Computed values

Within optPBE-vdW, PdNi₃Si₄ [Amm2, #38] ((100) plane strained biaxially by -1%) is found to have a N(E) within ~0.2 eV of EF of 0.291 states/eV per atom, a strain energy Es of 1.512 meV atom⁻¹ and a mean biaxial stress (tension positive) of -1.742 GPa.
Within DFT-r2SCAN, Nb₆As₅P [P6̄2m, #189] is found to have a V/N of 17.3 A^3/atom.
Within DD-RSH-CAM, rhombohedral InSe (uniaxial ε_[11̄00] = -3%, ε⊥ = 0) is found to have a computed Eg (direct) of 1.724 eV. Experimentally, unstrained InSe (rhombohedral, R3m) has a smallest direct gap of 1.35 eV.
Within DFT-r2SCAN, Pb₂SnCdSe₄ [Pm, #6] is found to have a V/N of 31.9 A^3/atom.
Ti₂Rh₆B [Fm3̄m, #225] was studied in DFT-r2SCAN, where its length of lattice vector a equals 7.835 Å, its calculated density equals 9.997 g/cc and its mean nearest-neighbour distance equals 2.189 Å. When Ti2Rh6B (Fm-3m) is measured, a = 7.819 Å (single crystal, single-crystal structure refinement).
Within DFT-r2SCAN, Be₂Cd₂SeTe₃ [Amm2, #38] is found to have an electron band mass of 0.18 m0.
Within MVS, Al₂NP [Pmm2, #25] is found to have a N(E) within ~0.4 eV of EF of 0.029 states/eV per atom.
BaFeRhP₂ [I4̄m2, #119] was studied in PBEsol+DMFT, where its largest long-lived d-shell local moment in the paramagnetic state equals 0.194 Bohr magnetons, its largest instantaneous d-shell moment m_inst equals 1.753 Bohr magnetons and its m*/m_band equals 1.216.
1T-HfSe₂ was studied in r2SCAN+rVV10, where its V/N equals 25.2 A^3/atom.
Within DFT-HSE06, Ti4NiZn [P4/mmm] (remark: doubtful: it includes the strain energy of another functional's geometry) is found to have an E_f of -0.22 eV per atom.
Within DFT-PBEsol, Al₄N₃As [R3̄m, #166] is found to have a N(E) within ~0.2 eV of EF of 0.142 states/eV per atom.
HgSO₄ [Pmn2₁, #31] was studied in DFT-r2SCAN, where its V/N equals 12.8 A^3/atom. In the lab, it shows a volume of 12.59 Å³/atom (diffraction).